Computed values

[RPBE] rhombohedral Ni4FeRu3 (R-3m), at p = 5 GPa: mean atomic volume = 12 Å^3/atom
[PBE] rhombohedral BaAl2ZrO6 (R32): mass per unit volume = 5.603 g cm⁻³, avg. NN distance rNN = 2.017 Å, lattice parameter a = 5.401 Å, length of lattice vector c = 13.32 Å, ⟨d⟩ from the Ba site to its 3 NNs = 2.517 Å
[SevenNet-0 (machine-learned potential)] hcp Fe (P63/mmc), +0.75% biaxial strain in the (10-10) plane: E_strain = 0.690 meV/atom, mean in-plane normal stress in the tension-positive convention = 1.308 GPa
[PBEsol] rhombohedral GaAl6As5Sb2 (R3m), ε_biax = -0.8% in the (0001) plane: lattice parameter a = 4.081 Å, length of lattice vector c = 70.91 Å, mass per unit volume = 4.139 g cm⁻³, avg. NN distance rNN = 2.482 Å, shortest bond length from Al to its first coordination sphere = 2.459 Å, first-shell Al bond distance (max.) = 2.654 Å
[Stillinger-Weber (force field)] trigonal CdZn3S2Se2 (P3m1): mean atomic volume = 22 Å^3/atom
[PW91] cubic antimony(III,V) oxide (SbO2) (Fm-3m): calculated band gap = 0.0 eV; vs measured: SbO2 (phase not stated): optical gap 2.95 eV (UV spectroscopy)
[PBE] rhombohedral SnGe2N4 (R3m): electron effective mass m* = 0.12 m0
[PBE+D3(BJ)] trigonal ZrPt3Se5Te3 (P3m1), ε_biax = -1% in the (0001) plane: (0001) out-of-plane strain = 1.144 %
[HSE06@PBE] MgZnAs2O7 (C2): calculated band gap = 4.5 eV
[PBE] ScCu2InO4 (P-3m1), +2% uniaxial strain along [1-100], other dimensions held: electron effective mass m* = 0.48 m0
[PBE] potarite (PdHg) (P4/mmm): lattice parameter a = 3.083 Å, length of lattice vector c = 3.813 Å, mass per unit volume = 14.06 g cm⁻³, avg. NN distance rNN = 2.896 Å; vs measured: a = 3.026, c = 3.702 Å (AuCu type), density 15.09 g/cm³ (potarite, calculated from cell, X-ray)
[PBEsol] MnCr2O4 (Fd-3m) (remark: not the ground state): calculated band gap = 0.4 eV; vs measured: band gap 2.5 eV (single crystal, 10 K, optical conductivity onset from reflectivity)
[r²SCAN] cubic CaLaCo2O6 (Fm-3m) (remark: doubtful: it includes the strain energy of another functional's geometry): heat of formation = -2.3 eV per atom
[r²SCAN] B2 HfRu: mean atomic volume = 17 Å^3/atom; vs measured: volume 16.77 Å³/atom (diffraction)
[HSE06@PBE] tetragonal zinc silicate (Zn2SiO4) (I-42d), ε_biax = -3% in the (001) plane: calculated band gap = 4.6 eV; vs measured: unstrained Zn2SiO4 (willemite, R-3): band gap 5.4 eV
[PBEsol] tetragonal Sr3HfTiO7 (I4mm): calculated band gap = 1.8 eV